According to DD-r2SCANH with spin-orbit coupling, HgMgS₂ (space group P4̄m2) has a calculated VBM–CBM gap of 2.56 eV. At the r2SCAN, from the optical spectrum level, Zn₂Zr₄O (space group C2/m) shows a free-carrier plasma energy of 3.64 eV. According to perturbation theory (r2SCAN), HgMg₃S₄ (space group P4̄3m) has a high-frequency dielectric constant ε∞ used in the AMSET calculation of 4.6. According to HSE06 hybrid DFT, trirutile MgBi₂O₆ has a calculated lowest direct bandgap of 1.04 eV and a calculated band gap with SOC of 1.09 eV. In the lab, MgBi2O6 (P42/mnm) shows a band gap of 1.8 eV (powder, optical band gap) and an optical gap of 1.8 eV (at an unstated temperature, on a degenerate n-type polycrystal). According to Boltzmann equation in r2SCAN, rhombohedral perovskite AlBiO₃ has a wave-like tunneling fraction of the lattice thermal conductivity at 300 K from the Boltzmann transport equation with r2SCAN of 12.38 %, a lattice thermal conductivity anisotropy ratio κ_max/κ_min at 300 K (BTE, r2SCAN) of 1.05, a smallest principal value of the lattice thermal conductivity tensor at 300 K from the Boltzmann transport equation with r²SCAN of 4.59 W/mK, an average phonon linewidth-to-frequency ratio at 300 K from the Boltzmann transport equation with r2SCAN of 3.69 % and a κl,avg (300 K, phonon BTE, r2SCAN) of 4.66 W/mK. At the r2SCAN+rVV10 level, Pb₃CaTe₄ (space group R3̄m) shows a largest principal effective mass of holes of 0.61 m0, a splitting between the top two valence bands at the VBM of 0.81 eV, a smallest separation ΔE_min to the next band for near-edge hole states of 0.44 eV and an energy separation between the VBM and the opposite-spin valence band edge of 0.00 eV. At the r2SCAN0 level, monoclinic Dy₂O₃ (space group C2/m) shows a high-frequency relative permittivity of 3.74, a lowest Γ-point optical vibrational wavenumber of 72 cm⁻¹ and a maximum zone-center phonon frequency with LO-TO splitting of 653 cm⁻¹. Measurements on Dy2O3 (Ia-3) find an electronic permittivity of 3.42 (optical region, evaporated thin film). According to HSE06 hybrid DFT, TiBa₂S₄ (space group Pnma) has a calculated VBM–CBM gap of 2.98 eV. At the r2SCAN meta-GGA level, Ti₃Zr₂Pb₅O₁₅ (space group Pmm2) shows a crystallographic density Dx of 7.76 g/cm³ and an atomisation energy per atom of 5.88 eV atom⁻¹. According to r2SCAN with the gap of HSE06, with independent particles, NbLa₂KO₆ (space group C2/m) has a maximum principal index of refraction at λ = 450 nm of 2.04. According to anisotropic Eliashberg theory in r2SCAN, ThSbTe (space group P4/nmm) has an anisotropic Eliashberg Tc (r2SCAN) of 0.1 K. According to r2SCAN+rVV10, Sb₃AsS₆ (space group Pmc2₁) has a calculated Kane parameter Ep for the transition across the lowest direct bandgap of 0.11 eV.